Nb4N5 in I4/m; DFT-r2SCAN; volume: 11.3 Å³ per atom; vs observed: volume 11.28 Å³/atom (diffraction)
Al2Pt6B in Fm-3m; DFT-r2SCAN; volume: 14.4 Å³ per atom
Ba4Pt4ZnCd3 in Imm2; DFT-r2SCAN; volume: 28.1 Å³ per atom
K5AuAs2 in R-3m; DFT-HSE06; volume: 32.4 Å³ per atom; vs observed: K5AuAs2 (P63/mmc): volume 34.15 Å³/atom (diffraction)
AlGa2N3 in P3m1; DFT-r2SCAN; volume: 11.1 Å³ per atom
ordered Ba0.875Sr0.125Si2 in Pm; DFT-PBEsol; volume: 27.3 Å³ per atom
CuSrSeF in P4/nmm, uniaxial strain ε = +1% along [110]; DFT-PBEsol; volume: 17.6 Å³ per atom; vs observed: unstrained CuSrSeF (P4/nmm): volume 18.25 Å³/atom (diffraction)
Cd3ZnO4 in P-43m, +1% biaxial strain in the (110) plane; DFT-PBEsol; volume: 15.0 Å³ per atom
HfGeO4 in I4_1/amd; DFT-PBEsol; volume: 11.6 Å³ per atom; vs observed: HfGeO4 (I41/a): volume 10.34 Å³/atom (diffraction)
TiZr2SiO8 in C222; DFT-r2SCAN; volume: 12.1 Å³ per atom
Al2SrSe4 in P4/nbm; AM05; volume: 26.5 Å³ per atom
W3Ta3N4 in P4mm; DFT-PBEsol; volume: 11.5 Å³ per atom